When LiCuP2N4 in I-4, #82 is calculated with r²SCAN, the volume per atom is 9.4 Å3/atom. When Rb2NiP2 in Cmcm is calculated with PBE, the volume per atom is 27.8 Å3/atom. We ran r²SCAN+D4 on MoOCl4 in P-1, #2 and found that its volume per atom is 24.1 Å3/atom. When YNi2Ga in P63/mmc, #194 is calculated with r²SCAN, the volume per atom is 16.3 Å3/atom. We ran r²SCAN on LiNpF6 in Fm-3m and found that its volume per atom is 17.0 Å3/atom. When MnSe in P-3m1, #164 is calculated with r²SCAN+rVV10, the volume per atom is 24.2 Å3/atom. Measurements on MnSe (P63mc) find a volume of 24.70 Å³/atom (diffraction). When VReBr6 in P31m, #157 is calculated with r²SCAN+U+rVV10, the volume per atom is 28.2 Å3/atom. We ran r²SCAN on V4Al in I4/mmm and found that its volume per atom is 14.1 Å3/atom. When Ta4VB4 in C2/m is calculated with PBE, the volume per atom is 11.7 Å3/atom. We ran r²SCAN on Ti2Pd2In in P4/mbm, #127 and found that its volume per atom is 16.9 Å3/atom. When Ni7Cr2O10 in C2/m, #12 is calculated with r²SCAN+U, the volume per atom is 9.6 Å3/atom. We ran r²SCAN on CeMg2Si2 in P4/mmm and found that its volume per atom is 21.0 Å3/atom. In experiments on it, the volume is 20.83 Å³/atom (diffraction). When Na2Mn(SO4)F2 in Cmcm, #63 is calculated with r²SCAN, the volume per atom is 12.5 Å3/atom. When CsBa2Br5 in I4/mcm, #140 is calculated with r²SCAN+rVV10, the volume per atom is 36.6 Å3/atom. In experiments on CsBa2Br5 (P21/c), the volume is 37.36 Å³/atom (diffraction). When PtGa2Br8 in C2/m, #12 is calculated with r²SCAN+rVV10, the volume per atom is 31.2 Å3/atom. We ran r²SCAN+U on Mn2Tc3O8 in C2/m and found that its volume per atom is 11.6 Å3/atom.